Calculated properties

Within PBEsol, Hf₂NbMoN₄ [No. 187] is found to have a volume of 10.7 Å³/atom.
Within rigid-ion Morse (force field), ScAlO3 perovskite [Pnma] (-0.75% biaxial strain in the (010) plane) is found to have a volume of 9.4 Å³/atom. When unstrained ScAlO3 (Pnma) is measured, the volume is 9.30 Å³/atom (293 K, diffraction).
AuSbTe2 [R3m] was studied in PBE, where its volume equals 36.7 Å³/atom.
ordered PbZr₀.₅Hf₀.₅O₃ [No. 123] was studied in LDA, where its volume equals 13.7 Å³/atom.
TaVO₅ [No. 10] (at 10 GPa) was studied in vdW-DF-cx, where its volume equals 11.1 Å³/atom. Experiment gives TaVO5 (Pnma) at ambient pressure a volume of 16.19 Å³/atom (diffraction).
Within PET-OMat-S (machine-learned potential), ordered Sn₀.₇₅Ge₀.₂₅Te [No. 160] (-1.2% biaxial strain in the (10-10) plane) is found to have a volume of 32.0 Å³/atom.
Within PBE, Pb2TeS [R-3m] (+2% uniaxial strain along [11-20]) is found to have a volume of 31.6 Å³/atom.
ordered Si₂.₅Ge₀.₅N₄ [No. 6] (+1.2% uniaxial strain along [010]) was studied in GFN1-xTB (tight binding), where its volume equals 11.6 Å³/atom.
Within r²SCAN, BaPbZrHfO6 [P4mm] (at 5 GPa) is found to have a volume of 14.1 Å³/atom.
Within PBE+D3, monoclinic InSe [C2/m] (+1.5% biaxial strain in the (010) plane) (remark: doubtful: it relaxed to a cell whose proportions differ from the given one's by over 8%) is found to have a volume of 28.6 Å³/atom.
α-ThSi2-type SrSi₂ was studied in PBE, where its volume equals 23.0 Å³/atom. As measured, SrSi2 (I41/amd) has a volume of 22.63 Å³/atom (diffraction).
Within r2SCAN+D3(BJ), Mg₂Pb [No. 225] (+1% uniaxial strain along [110]) is found to have a volume of 26.5 Å³/atom. As measured, unstrained Mg2Pb (Fm-3m) has a volume of 26.62 Å³/atom (diffraction).